Simulation summary

* Si2Se in P21212: r²SCAN+rVV10 magnetic moment 0.0 μB/atom
* Na1 Ni3 S3 in P63/m: r²SCAN+rVV10 magnetic moment 0.0 μB/atom
* Mo1 Nb6 Ru1 in R-3m: r²SCAN+rVV10 magnetic moment 0.0 μB/atom
* Co3 Fe2 Ge1 in P-3m1: DFT (r2SCAN) magnetic moment 1.8 μB/atom
* C1 Pd1 Ti2 in P63/mmc: DFT (r2SCAN) magnetic moment 0.0 μB/atom
* Rh2TeO6 in P42/mnm: DFT (r2SCAN) magnetic moment 0.0 μB/atom
* O12 Te1 W3 in P1: DFT (r2SCAN) magnetic moment 0.0 μB/atom
* Mg4VO5 in C2/m: r²SCAN+U magnetic moment 0.0 μB/atom
* Ca1 Dy4 O8 Ra1 in Pmc21: PBE0 (remark: 4f moments left out) magnetic moment 0.0 μB/atom
* Ca2 Cl1 Fe1 O3 in P4/nmm: DFT (r2SCAN) magnetic moment 0.0 μB/atom
* Zn3TeS2 in Imm2: DFT (r2SCAN) magnetic moment 0.0 μB/atom
* Bi1 Pd2 Te2 in P63/mmc: rev-vdW-DF2 magnetic moment 0.0 μB/atom
* Al2 Ce1 Pd5 in I4/mmm: r²SCAN+rVV10 (remark: the magnetic order is undecided) magnetic moment 0.1 μB/atom [lab value: saturation moment per atom = 0.25 μB (tetragonal ZrNi2Al5-type, single crystal, in a saturating field, 0.3 K, capacitive Faraday magnetometry)]
* Ge2 K1 N3 in Cmc21: DFT (r2SCAN) magnetic moment 0.0 μB/atom
* P1 Po1 Y2 in I41/amd: DFT (r2SCAN) magnetic moment 0.0 μB/atom
* Mn2 O5 V1 in Pnma: hybrid DFT (HSE06) (remark: the magnetic order is undecided) magnetic moment 0.1 μB/atom
* MnFe2B4 in Immm: r²SCAN+rVV10 magnetic moment 0.0 μB/atom
* C3 Nb2 Ti1 in P-3m1: r²SCAN+rVV10 magnetic moment 0.0 μB/atom
* Cu5V2O10 in P21/c: r²SCAN+U magnetic moment 0.0 μB/atom
* Ag4 Mg1 Sc3 in Im-3m: DFT (r2SCAN) magnetic moment 0.0 μB/atom
* Cs2Pd3Se4 in Fmmm: r²SCAN+rVV10 magnetic moment 0.0 μB/atom
* B1 Co1 in Pnma: DFT (PBEsol) magnetic moment 0.0 μB/atom
* Na2AuP in Cmcm: DFT (r2SCAN) magnetic moment 0.0 μB/atom
* Ca2 Ge2 Mg1 N6 Na4 in C2/m: DFT (r2SCAN) magnetic moment 0.0 μB/atom
* Ba2 Ca1 Mg2 O16 Si4 Sr3 in P3m1: DFT (r2SCAN) magnetic moment 0.0 μB/atom
* Cd1 Ge1 In2 N4 in Pmn21: DFT (r2SCAN) magnetic moment 0.0 μB/atom
* sulphotsumoite (Bi3Te2S): r²SCAN+rVV10 magnetic moment 0.0 μB/atom
* BaSiN2 in Cmce: hybrid DFT (HSE06) magnetic moment 0.0 μB/atom
* Mg12 Y1 in I4/mmm: DFT (r2SCAN) magnetic moment 0.0 μB/atom
* Ag2 Cd1 Se2 Sn1 Te2 in Fmm2: r²SCAN+rVV10 magnetic moment 0.0 μB/atom
* Hf1 Si1 V1 in P4/nmm: DFT (r2SCAN) magnetic moment 0.0 μB/atom
* B2 Ba1 S4 in Cc: r²SCAN+rVV10 magnetic moment 0.0 μB/atom